First-principles data

## Lu2O3 (space group Cmcm), -3% biaxial strain in the (010) plane
GGA-PBEsol results
reflectivity R(λ = 589 nm): 16.36 %
refractive index at a wavelength of 589 nm: 2.359
k at 589 nm: 0.000
refractive index at a wavelength of 193 nm: 2.713
k at 193 nm: 0.787
expt.: unstrained Lu2O3 (Ia-3): refractive index 1.9349 (single crystal, at 589.3 nm, small-prism refractometry)

## MnSi (space group Pm-3m)
PET-OMat-S (machine-learned potential) results
isotropic shear modulus μ (Hill approximation): 54.39 GPa
polycrystalline Young's modulus (Hill): 148.9 GPa
elastic constant C11: 223.3 GPa
elastic constant C12: 171.8 GPa
elastic constant C44: 89.31 GPa
Voigt-Reuss-Hill Poisson ratio ν_VRH: 0.369

## Ni2PdSn2 (space group P3m1)
MVS results
electronic density of states near the Fermi level (within about 0.2 eV): 0.437 states/eV per atom

## Mg6Pd2AlGa (space group Pmm2), +0.5% uniaxial strain along [010]
r²SCAN results
remark: doubtful
E_strain: 0.049 meV per atom